- Ni3C [R-3c]: MS-B86bl E_form 0.13 eV atom⁻¹; vs experiment: Ni3C (hexagonal, R-3c): formation enthalpy 36 kJ/mol (298 K)
- La3Sn [Pm-3m]: DFT-LDA E_form -0.51 eV atom⁻¹
- Cu2Al2Se3S [C2]: DFT (r2SCAN) E_form -0.81 eV atom⁻¹
- GdBr2I [Cmcm]: DFT (r2SCAN) E_form -2.07 eV atom⁻¹
- GaGe5 [P-3m1]: DFT-LDA E_form 0.27 eV atom⁻¹
- Y2Ni2Te [P-6m2]: DFT-LDA E_form -0.82 eV atom⁻¹
- ordered PrMn2Si1.5Ge0.5 [Amm2]: MACE-MPA-0 (machine-learned potential) E_form -0.56 eV atom⁻¹
- CsNa2Sb [R-3m]: PET-MAD-S 1.6 (machine-learned potential) E_form -0.55 eV atom⁻¹
- ordered Mg0.5Zn0.5O [P3m1]: RPA@r2SCAN E_form -2.35 eV atom⁻¹
- Ba3Au2Zn2As4 [P-3m1]: DFT (PBEsol) E_form -0.79 eV atom⁻¹
- Cs2NaLuCl6 double perovskite: PBEsol+D3 (remark: doubtful: it includes the strain energy of another functional's geometry) E_form -2.32 eV atom⁻¹; vs experiment: formation enthalpy -2390 kJ/mol (ideal cryolite (elpasolite), cubic, single crystal, 298 K, solution calorimetry with thermochemical cycle)
- Sc2SnO5 [Cmc2_1]: DFT (r2SCAN) E_form -2.97 eV atom⁻¹
- MgCd2ZnS4 [Pm]: DFT-LDA E_form -0.92 eV atom⁻¹
- chalcopyrite AgTlSe2: r2SCAN+SOC E_form -0.25 eV atom⁻¹
- SnGe2SiO8 [P-4]: hybrid DFT (HSE06) E_form -1.89 eV atom⁻¹
- Ta2RuAl3 [R-3m]: hybrid DFT (HSE06) E_form -0.52 eV atom⁻¹
- CaAg3Ga [I4mm]: optB88-vdW (remark: doubtful: it includes the strain energy of another functional's geometry) E_form -0.23 eV atom⁻¹
- Sc4GaAl3N8 [R3m]: r2SCAN+D3(BJ) (remark: doubtful: it includes the strain energy of another functional's geometry) E_form -1.66 eV atom⁻¹
- SrMgZnIn2 [I-4m2]: MACE-MPA-0 (machine-learned potential) E_form -0.26 eV atom⁻¹
- Mg3ScAg4 [P4/mmm]: DFT (r2SCAN) E_form -0.22 eV atom⁻¹
- Ir2Cu5 [C2/m]: PET-OMAD-S (machine-learned potential) E_form 0.13 eV atom⁻¹
- In4AlAsBi4 [R3m]: PET-MAD-S 1.6+D3(BJ) (machine-learned potential) E_form -0.07 eV atom⁻¹
- In2Ga3As4Bi [I-4m2]: hybrid DFT (HSE06) (remark: doubtful: it includes the strain energy of another functional's geometry) E_form -0.29 eV atom⁻¹
- LiGeSb [P6_3mc]: DFT (PBEsol) E_form -0.18 eV atom⁻¹